Calculated properties

HSE06 predicts that CuCo4GaS8 (space group F-43m) has a theoretical minimum direct band gap of 2.33 eV and a theoretical E_gap with SO coupling of 1.57 eV.

HSE06 predicts that Rb3Sr2USe6 (space group No. 12) has a theoretical minimum direct band gap of 2.33 eV.

HSE06 predicts that Bi5O7I (space group C2/m) has a theoretical minimum direct band gap of 3.82 eV, a theoretical E_gap with SO coupling of 3.19 eV and a theoretical direct band gap with SOC of 3.25 eV. As measured, Bi5O7I (orthorhombic, Ibca) has a band gap of 2.59 eV (powder, UV-Vis diffuse reflectance).

HSE06 predicts that C16H15ClN2O2S (space group No. 2) has a theoretical minimum direct band gap of 4.14 eV and a theoretical E_gap with SO coupling of 4.11 eV.

HSE06 predicts that Ba2ZnRhO6 (space group No. 225) has a theoretical minimum direct band gap of 1.19 eV.

HSE06 gives C5H10N2S5 (space group No. 2) a theoretical minimum direct band gap of 4.11 eV and a theoretical E_gap with SO coupling of 4.07 eV.

HSE06 predicts that C8H8NO9Pr (space group No. 2) (remark: 4f levels left out) has a theoretical minimum direct band gap of 3.74 eV.

HSE06 predicts that AgAlTe2 (space group I-42d) has a theoretical minimum direct band gap of 2.12 eV, a theoretical E_gap with SO coupling of 1.92 eV and a theoretical direct band gap with SOC of 1.92 eV. In experiments on AgAlTe2 (I-42d), the band gap is 2.35 eV (chalcopyrite) and the band gap is 2.27 eV (300 K, room-temperature measurement quoted from Tell et al.).

GW (G0W0@HSE06) gives CaZn2Sb2 (space group P-3m1) a theoretical minimum direct band gap of 0.68 eV, a quasiparticle residue at the top of the valence band of 0.79 and a renormalisation factor Z at the conduction-band minimum of 0.79. Measurements on it find a band gap of 0.26 eV (polycrystal, thermal gap from the Seebeck maximum).

HSE06 gives LaTaN3 (space group No. 14) a theoretical minimum direct band gap of 1.54 eV, a theoretical E_gap with SO coupling of 1.43 eV and a theoretical direct band gap with SOC of 1.54 eV.

HSE06 predicts that Na3ZnB5O10 (space group No. 14) has a theoretical minimum direct band gap of 6.31 eV and a theoretical E_gap with SO coupling of 6.26 eV.

HSE06 gives BaVF6 (space group No. 12) a theoretical minimum direct band gap of 3.33 eV.

r²SCAN predicts that Pb2HoAl3O8 (space group No. 224) (remark: 4f levels left out) has a theoretical minimum direct band gap of 3.62 eV.

HSE06 gives C13H17BO3 (space group No. 2) a theoretical minimum direct band gap of 4.22 eV and a theoretical E_gap with SO coupling of 4.21 eV.

r2SCAN+rVV10 predicts that Pb2PuCl8 (space group C2/m) has a theoretical minimum direct band gap of 1.10 eV.

HSE06 gives Li2PbGeCl6 (space group No. 146) a theoretical minimum direct band gap of 4.80 eV, a theoretical E_gap with SO coupling of 4.09 eV and a theoretical direct band gap with SOC of 4.21 eV.